Task: estimate the MEAM (force field) result for rock-salt TiC (Fm-3m) (+1.5% uniaxial strain along [001], other dimensions held) (remark: without LO-TO splitting).
Answer: highest zone-center phonon 708 cm⁻¹

Measurements on unstrained Al2O3 (sapphire, R-3c) find a band gap of 9.0 eV (300 K).
Task: estimate the DD-r²SCANH result for Al2O3 (Cmc21) (+1% biaxial strain in the (001) plane).
Answer: theoretical smallest direct gap 8.349 eV

Task: estimate the PBEsol result for hexagonal La3CuSnSe7 (P63, hexagonal) (remark: without LO-TO splitting).
Answer: highest zone-center phonon 256 cm⁻¹

Q: What does HISS give for tetragonal VPdNi2Ge2 (P4mm, tetragonal) (at 10 GPa)?
A: The volume is 12.5 Å³ per atom.

Task: estimate the HSE06 result for cubic Ti7Ir (Pm-3, cubic).
Answer: density of states within about 0.2 eV of the Fermi level 1.395 states/eV per atom

Task: estimate the HSE06 result for KInO2 (P63/mmc).
Answer: theoretical smallest direct gap 3.786 eV

Q: What does PBEsol give for IrAu3 (I4/mmm)?
A: The volume is 16.2 Å³ per atom.

Q: What does r2SCAN give for BaCuScSe3 (P21/m)?
A: The theoretical band gap is 0.61 eV.

Task: estimate the PET-OMAD-S (machine-learned potential) result for orthorhombic MgTiAg4 (Cmmm, orthorhombic).
Answer: volume 16.7 Å³ per atom

Q: What does PBEsol give for rhombohedral BaCa8As6 (R-3, rhombohedral) (on the lattice of BaSr8As6) (remark: without LO-TO splitting)?
A: The highest zone-center phonon is 198 cm⁻¹.

Q: What does HSE06 give for rutile OsO2 (+1.8% shear strain between [110] and [001])?
A: The density of states within about 0.2 eV of the Fermi level is 0.183 states/eV per atom.

Task: estimate the OFR2 result for rutile CrO2 (P42/mnm) (remark: not the ground state).
Answer: density of states within about 0.2 eV of the Fermi level 0.557 states/eV per atom and largest spin moment on one atom 1.858 μB

Q: What does r2SCAN give for MgGaAsO (Pca21)?
A: The formation energy is -1.41 eV per atom.

Task: estimate the r2SCAN result for tetragonal La3O4I (P4/mmm, tetragonal) (remark: without LO-TO splitting).
Answer: highest zone-center phonon 513 cm⁻¹

Task: estimate the PBEsol result for monoclinic Ca2NiPtGa (Cm, monoclinic).
Answer: volume 19.7 Å³ per atom

Q: What does HSE12s give for MgCdZnS3 (R3m) (+1% uniaxial strain along [11-20])?
A: The theoretical band gap is 2.95 eV.

In the lab, AgInSe2 (I-42d) shows a highest zone-centre phonon of 219 cm⁻¹ (single crystal, polarised far-infrared reflectivity at room temperature).
Task: estimate the PBEsol result for chalcopyrite AgInSe2 (I-42d) (remark: without LO-TO splitting).
Answer: highest zone-center phonon 203 cm⁻¹

Q: What does r²SCAN+D3(BJ) give for monoclinic CaMgSe2 (C2/m, monoclinic) (remark: doubtful: it includes the strain energy of another functional's geometry)?
A: The formation energy is -1.78 eV per atom.

As measured, unstrained BeS (F-43m) has a band gap of 5.5 eV.
Task: estimate the TASK result for tetragonal BeS (P42/mnm, tetragonal) (+0.5% uniaxial strain along [001]).
Answer: theoretical band gap 4.56 eV

Q: What does HSE06 give for monoclinic InGa3Al2Sb6 (Cm, monoclinic)?
A: The lattice constant a is 22.86 Å, the lattice constant b is 4.395 Å, the lattice constant c is 7.613 Å, the density is 5.104 g/cm³, the mean distance to the nearest neighbour is 2.671 Å and the β of the conventional cell is 109.4 °.

Q: What does PET-OMAD-S (machine-learned potential) give for cubic HfRuIrAl (F-43m, cubic)?
A: The shear modulus (Hill average) is 114.2 GPa, the Young's modulus (Hill average) is 291.5 GPa, the elastic constant C11 is 372.7 GPa, the elastic constant C12 is 140.1 GPa, the elastic constant C44 is 112.8 GPa and the Poisson's ratio (Hill average) is 0.277.

Q: What does r2SCAN give for rhombohedral FrPtF6 (R-3m, rhombohedral) (remark: doubtful: two programs disagree under PBEsol)?
A: The volume is 19.0 Å³ per atom.

In experiments on ZnTe (zincblende, F-43m), the static permittivity is 10.4.
Task: estimate the r2SCAN result for wurtzite ZnTe.
Answer: static dielectric constant 10.2

Task: estimate the Hartree-Fock result for monoclinic ordered In0.8Al0.2Sb0.6P0.4 (Cm, monoclinic) (remark: doubtful: the k-mesh, or the interpolation on it, may be too coarse).
Answer: theoretical smallest direct gap 6.035 eV

Measurements on VIr3 (Pm-3m) find a = 3.81 Å (diffraction).
Q: What does r2SCAN give for L12 VIr3?
A: The lattice constant a is 3.810 Å, the density is 18.85 g/cm³, the mean distance to the nearest neighbour is 2.694 Å and the mean distance from Ir to its 12 nearest neighbours is 2.694 Å.

Task: estimate the HSE06 result for CdZn3S3Te (Cm).
Answer: volume 23.4 Å³ per atom

Q: What does r2SCAN give for TiSiC2 (R3m) (+0.5% uniaxial strain along [0001])?
A: The energy relative to the unstrained cell is 0.303 meV/atom and the uniaxial stress, positive in tension is 1.744 GPa.

Q: What does PBEsol give for tetragonal Mg2NbPd3 (P4/mmm, tetragonal) (+2% biaxial strain in the (100) plane, other dimensions held) (remark: doubtful)?
A: The energy relative to the unstrained cell is 11.38 meV/atom.

Task: estimate the PBE0 result for Bi2S2Te (C2/m) (-1.5% uniaxial strain along [100]).
Answer: theoretical smallest direct gap 2.334 eV

Q: What does r2SCAN give for L12 NbCo3 (Pm-3m)?
A: The density of states within about 0.2 eV of the Fermi level is 0.733 states/eV per atom and the mean Fermi velocity is 3.066 10⁵ m/s.

Task: estimate the SG4 result for CuPN2 (I-42d) (+1.5% uniaxial strain along [110]).
Answer: energy relative to the unstrained cell 1.677 meV/atom and uniaxial stress, positive in tension 3.924 GPa

Q: What does PET-OMat-S (machine-learned potential) give for orthorhombic V6Al2C (Immm, orthorhombic) (remark: doubtful)?
A: The bulk modulus is 182 GPa.